- AuCuIn2O4 (C2/m), (010) surface, 6.6 Å film: PBE+D3(BJ) (remark: doubtful: the gap is so narrow that the bands may be crossed or inverted) theoretical VBM–CBM gap 0.12 eV
- ordered Hf<sub>0.5</sub>Zr<sub>0.5</sub>SeTe (P2/m, no. 10), two-dimensional crystal, 2-layer: optB88-vdW theoretical VBM–CBM gap 0.00 eV
- SnO<sub>2</sub>(0001) surface (P3<sub>1</sub>21, no. 152), 6.3 Å thick: HSE06+D3(BJ) theoretical VBM–CBM gap 2.99 eV; vs experimental value: bulk SnO2 (P42/mnm): band gap = 3.6 eV (300 K, optical)
- ordered In<sub>0.5</sub>Al<sub>0.5</sub>N(010) surface (Pmc2<sub>1</sub>, no. 26), 11.5 Å thick: PBEsol theoretical VBM–CBM gap 1.02 eV; vs experimental value: In0.5Al0.5N (alloy, wurtzite, P63mc): optical gap = 2.56 eV (film, sputtered on sapphire, degenerate n-type 10^20-10^21 cm-3, Burstein-Moss shifted)